Simulation summary

Compound; Space group; System; Functional; Remark; Result; experimental value
InGaS2; P6_3mc; -; PBE+D3; -; "hole mass (harmonic mean over directions) 0.313 m_e; shear modulus (Hill average) 21.55 GPa; Young's modulus (Hill average) 54.11 GPa; elastic constant C11 88.38 GPa; elastic constant C12 25.97 GPa"; -
GeO; Cmce; -; rev-vdW-DF2; -; volume 15.1 Å³/atom; -
Al4PAs3; Pmm2; -; PET-OMat-S (machine-learned potential); without LO-TO splitting; highest zone-center phonon 405 cm-1; -
Zn5SSe2Te2; R3m; -; PBEsol; -; formation energy -0.55 eV/atom; -
TiNb2Mo3N6; P3m1; -; PBE; -; density of states within about 0.4 eV of the Fermi level 0.431 states/eV per atom; -
Ba2ZrSnO6; P4/mmm; +0.5% uniaxial strain along [100]; PBEsol; -; "energy relative to the unstrained cell 0.240 meV/atom; uniaxial stress, positive in tension 1.298 GPa"; -
CoPdNiSi6; Imm2; +1.6% uniaxial strain along [010]; r2SCAN; -; "longest distance from Ni to its first shell of neighbours 2.357 Å; mean transverse strain -0.633 %"; -
Sn2GeSi; P3m1; +2% uniaxial strain along [0001]; LAK; -; density of states within about 0.2 eV of the Fermi level 0.203 states/eV per atom; -
SrCaCd4As4; C2/m; -; r2SCAN; -; volume 25.1 Å³/atom; -
HfZr3Se8; P-43m; -; AM05; -; computed band gap 0.46 eV; -
D022 VAl3; I4/mmm; -; r2SCAN; -; "elastic constant C33 287.8 GPa; elastic constant C44 115.8 GPa; Poisson's ratio (Hill average) 0.171; longitudinal speed of sound in a polycrystal 8.598 km/s; transverse speed of sound in a polycrystal 5.414 km/s; elastic Debye temperature 729.1 K"; -
AgI-IV; -; +1.5% biaxial strain in the (001) plane; GFN1-xTB (tight binding); doubtful: it relaxed to a cell whose proportions differ from the given one's by over 8%; "energy relative to the unstrained cell 0.590 meV/atom; mean in-plane stress, positive in tension 0.205 GPa"; -
TiTaVSi6; P2; +3% uniaxial strain along [010], other dimensions held; revTPSS; -; density of states within about 0.2 eV of the Fermi level 0.322 states/eV per atom; -
TiCoNi2Al2; Amm2; at 8 GPa; r2SCAN; -; density of states within about 0.2 eV of the Fermi level 0.590 states/eV per atom; -
face-centered cubic Sn; -; -; LDA; doubtful; mean Fermi velocity 15.48 10⁵ m/s; -
Ge5SiN8; I-4; -; PET-OMat-S (machine-learned potential); -; formation energy -0.21 eV/atom; -
InAl2GaAs3Sb; Cm; Cm order with 54% unlike pairs; PBEsol; doubtful: it relaxed to a cell whose proportions differ from the given one's by over 8%; volume 25.5 Å³/atom; -
MnRuPt2Ni4; Pmm2; -; TPSS; -; "density of states within about 0.2 eV of the Fermi level 1.065 states/eV per atom; spin polarisation near the Fermi level -10.45 %; largest spin moment on one atom 3.645 μB"; -
MoCrAlC; P6_3mc; -; PBE; doubtful: it includes the strain energy of another functional's geometry; formation energy -0.19 eV/atom; -
MoCo2Si6; P-3m1; at 5 GPa; PBE; -; volume 13.5 Å³/atom; -
RuNiGe4; R-3m; -; PBE; -; density of states within about 0.2 eV of the Fermi level 0.473 states/eV per atom; -
Pb2SSe; R-3m; +1.5% biaxial strain in the (0001) plane; PET-MAD-S 1.6 (machine-learned potential); without LO-TO splitting; highest zone-center phonon 186 cm-1; -
HgZnS2; P6_3mc; -; Stillinger-Weber (force field); -; volume 22.3 Å³/atom; -
Ga3As2Sb; P3m1; -; PW91; doubtful: it includes the strain energy of another functional's geometry; formation energy -0.26 eV/atom; -
Hg2GeSe4; Aem2; -; PET-OMAD-S (machine-learned potential); -; volume 26.0 Å³/atom; Hg2GeSe4 (I-4): volume 25.93 Å³/atom (diffraction)
GaAl3N4; Pm; -; PBEsol; -; "lattice constant a 5.044 Å; lattice constant b 3.130 Å; lattice constant c 5.418 Å; density 4.013 g/cm³; mean distance to the nearest neighbour 1.897 Å; β of the conventional cell 90.03 °"; -
InP; R-3m; -; LDA; -; bulk modulus 65 GPa; InP (zincblende, F-43m): bulk modulus 72 GPa
MnFe2CoGe2; P3m1; -; vdW-DF-cx; -; magnetic moment 0.67 μB/atom; -
In2B3Al3N8; Pm; -; PBEsol; doubtful: it includes the strain energy of another functional's geometry; formation energy -0.80 eV/atom; -
Sn4Ge3C3; Imm2; -; MACE-MPA-0 (machine-learned potential); doubtful: it relaxed to a cell whose proportions differ from the given one's by over 8%; volume 19.8 Å³/atom; -
K2ClBr; R-3m; -0.5% biaxial strain in the (0001) plane; MACE-MPA-0 (machine-learned potential); -; volume 34.9 Å³/atom; -
RuGe; F-43m; -; r2SCAN; -; formation energy 0.46 eV/atom; -